Simulation summary

| formula | space group | system | lab value | theory | result |
|---|---|---|---|---|---|
| rock-salt rubidium iodide | No. 225 | - | Poisson's ratio 0.298 (rock salt, 300 K, Hill average of measured single-crystal constants, ultrasonic pulse), longitudinal speed of sound 2.24 km/s (298 K), transverse speed of sound 1.179 km/s (NaCl structure, polycrystal, derived from elastic constants and density, VRH average), Debye temperature 103 K (from elastic constants) | LDA | Poisson's ratio (Hill average) 0.314; longitudinal speed of sound in a polycrystal 2.427 km/s; transverse speed of sound in a polycrystal 1.264 km/s; elastic Debye temperature 118.6 K |
| pyrite-type rhodium diselenide | - | - | - | GGA-PBEsol | Poisson's ratio (Hill average) 0.309; longitudinal speed of sound in a polycrystal 5.158 km/s; transverse speed of sound in a polycrystal 2.713 km/s; elastic Debye temperature 345.2 K |
| rock-salt sodium chloride | - | - | Poisson's ratio 0.26 (rocksalt), longitudinal speed of sound 4.528 km/s (rock salt, 297 K, Hill average from single-crystal constants, resonance), transverse speed of sound 2.59 km/s (halite, isotropic polycrystalline average), Debye temperature 321 K (0 K) | LDA | Poisson's ratio (Hill average) 0.267; longitudinal speed of sound in a polycrystal 4.857 km/s; transverse speed of sound in a polycrystal 2.738 km/s; elastic Debye temperature 331.4 K |
| fluorite cadmium fluoride | No. 225 | using the HgF2 cell parameters | unstrained CdF2 (fluorite, Fm-3m): Poisson's ratio 0.358 (295 K, Hill average of single-crystal constants, ultrasonic pulse), longitudinal speed of sound 4.838 km/s (295 K, Hill average of single-crystal constants, ultrasonic pulse), transverse speed of sound 2.26 km/s (295 K, Hill average of single-crystal constants, ultrasonic pulse), Debye temperature 328.5 K (calorimetric) | optB88-vdW | Poisson's ratio (Hill average) 0.348; longitudinal speed of sound in a polycrystal 4.277 km/s; transverse speed of sound in a polycrystal 2.065 km/s; elastic Debye temperature 281.9 K |
| rock-salt cesium chloride | - | - | CsCl (CsCl type, Pm-3m): Poisson's ratio 0.266 (298 K, Hill average from single-crystal constants, ultrasonic pulse), longitudinal speed of sound 2.82 km/s (286 K, Hill average from single-crystal constants, ultrasonic pulse), transverse speed of sound 1.576 km/s (293 K, Hill average from single-crystal constants, ultrasonic pulse); CsCl (Pm-3m): Debye temperature 166 K | GGA-PBEsol | Poisson's ratio (Hill average) 0.303; longitudinal speed of sound in a polycrystal 2.641 km/s; transverse speed of sound in a polycrystal 1.404 km/s; elastic Debye temperature 135.3 K |
| antifluorite rubidium monoxide | - | - | - | GGA-PBEsol | Poisson's ratio (Hill average) 0.336; longitudinal speed of sound in a polycrystal 3.120 km/s; transverse speed of sound in a polycrystal 1.549 km/s; elastic Debye temperature 177.2 K |
| rock-salt strontium selenide | - | -0.75% axial strain in the [001] direction | - | GGA-PBEsol | Poisson's ratio (Hill average) 0.238; longitudinal speed of sound in a polycrystal 4.289 km/s; transverse speed of sound in a polycrystal 2.514 km/s; elastic Debye temperature 268.4 K |
| Be-Pt compound Be5Pt | No. 216 | - | - | LDA | Poisson's ratio (Hill average) 0.138; longitudinal speed of sound in a polycrystal 7.337 km/s; transverse speed of sound in a polycrystal 4.755 km/s; elastic Debye temperature 759.8 K |
| B1 titanium carbide | - | - | Poisson's ratio 0.191, longitudinal speed of sound 10.12 km/s (ceramic, ultrasonic pulse-echo), transverse speed of sound 6.1 km/s (ceramic, 96% dense, pulse-echo ultrasonic), Debye temperature 935 K (single crystal, 295 K, from elastic constants, ultrasonic coherent pulse/cw velocities along [110]) | optB88-vdW | Poisson's ratio (Hill average) 0.214; longitudinal speed of sound in a polycrystal 10.07 km/s; transverse speed of sound in a polycrystal 6.077 km/s; elastic Debye temperature 922.2 K |
| antifluorite lithium sulfide | No. 225 | at 10 GPa | - | GGA-PBEsol | Poisson's ratio (Hill average) 0.273; longitudinal speed of sound in a polycrystal 8.167 km/s; transverse speed of sound in a polycrystal 4.562 km/s; elastic Debye temperature 648.0 K |
| rock-salt PbTe | Fm-3m | - | Poisson's ratio 0.27 (cubic, polycrystal, 293 K, isotropic average from single-crystal data), longitudinal speed of sound 2910 m/s (300 K, ultrasonic pulse-echo), transverse speed of sound 1610 m/s, or 1.61 km/s (300 K, ultrasonic pulse-echo), Debye temperature 135.2 K (rocksalt, overall value, powder X-ray diffraction) | GGA-PBEsol | Poisson's ratio (Hill average) 0.246; longitudinal speed of sound in a polycrystal 3.132 km/s; transverse speed of sound in a polycrystal 1.817 km/s; elastic Debye temperature 186.6 K |
| sodium hexafluoroantimonate | No. 225 | at 5 GPa | - | GGA-PBEsol | Poisson's ratio (Hill average) 0.379 |